Calculated properties

PBEsol gives Ru₂Co₂NiSi₁₀ (space group Cm) (+2% biaxial strain in the (001) plane) a theoretical band gap of 0.0 eV.
PBE predicts that ordered Ta₀.₅Nb₀.₅N (space group P-6m2) (P-6m2 order with 50% unlike pairs) has a theoretical band gap of 0.0 eV.
PBE0@PBE predicts that orthorhombic tridymite (SiO2) (space group C2221) (+0.5% uniaxial strain along [100]) has a theoretical band gap of 8.1 eV. In experiments on unstrained SiO2 (quartz, P3121), the band gap is 9.0 eV (approximate).
LDA gives Ga3AlAs3Sb (space group P3m1) a theoretical band gap of 0.0 eV.
GW (G0W0 from PBE) gives Li2TaNbO6 (space group Fm-3m) a theoretical band gap of 2.9 eV.
HSE06@PBE gives B₆P₅N (space group Cm) a theoretical band gap of 2.0 eV.
PBE gives Ti3Co3GeSi2 (space group P-62m) (+0.8% biaxial strain in the (0001) plane) a theoretical band gap of 0.0 eV.
PBE gives ordered Cs₀.₇₅Rb₀.₂₅Cl (space group Cmmm) (+2% biaxial strain in the (001) plane) a theoretical band gap of 4.7 eV.
LDA gives EuMg₂Bi₂ (space group P-3m1) (+0.8% biaxial strain in the (0001) plane) a theoretical band gap of 0.0 eV. As measured, unstrained EuMg2Bi2 (P-3m1) has a band gap of 0.3 eV (powder, thermal gap from Arrhenius fit of intrinsic resistivity).
HSE06@PBE gives SrPbAl₄Te₈ (space group P422) a theoretical band gap of 2.1 eV.
PBEsol predicts that HfMn3Fe3Ge6 (space group P2) (+2% uniaxial strain along [100], other dimensions held) has a theoretical band gap of 0.0 eV.
HSE03 gives InAlS₃ (space group P6₃/mmc) a theoretical band gap of 1.7 eV.
HSEsol predicts that tetragonal GeO₂ has a theoretical band gap of 3.1 eV. In experiments on it, the optical gap is 5.35 eV (rutile, direct-allowed transition).
PBEsol0 predicts that WMoSTe₃ (space group P3m1) has a theoretical band gap of 1.3 eV.
r2SCAN predicts that In2TeSe (space group Cm) has a theoretical band gap of 0.6 eV.
r2SCAN gives YSc4InN6 (space group Cm) a theoretical band gap of 1.0 eV.
GW (G0W0 from PBE) gives zinc-blende Si₀.₅Ge₀.₅ (+2.4% biaxial strain in the (110) plane, other dimensions held) a theoretical band gap of 0.9 eV. Experiment gives Si0.5Ge0.5 (alloy, amorphous) an optical gap of 1.43 eV (film, hydrogenated a-Si,Ge:H, about 50 at.% Ge, magnetron sputtered, Tauc plot).
HSEsol gives ordered Sc₀.₅In₀.₅N (space group R-3m) (at 8 GPa) a theoretical band gap of 3.1 eV.
HSE06 predicts that ordered Zn₀.₅Hg₀.₅S (space group P-4m2) (-0.75% uniaxial strain along [100]) has a theoretical band gap of 1.6 eV.
PBE gives AuNiSe₂ (space group Amm2) (at 1.5 GPa) a theoretical band gap of 0.0 eV.
PBE0@PBE gives H₂TaNbO₆ (space group R3) a theoretical band gap of 4.9 eV.
PBE0 predicts that ordered Sc₀.₅Ga₀.₅N (space group P3m1) has a theoretical band gap of 2.8 eV.
LDA predicts that MgLa2TiO6 (space group P21/c) has a theoretical band gap of 3.2 eV.
HSE06+D3(BJ) gives In₃P₂Sb (space group Imm2) a theoretical band gap of 0.6 eV.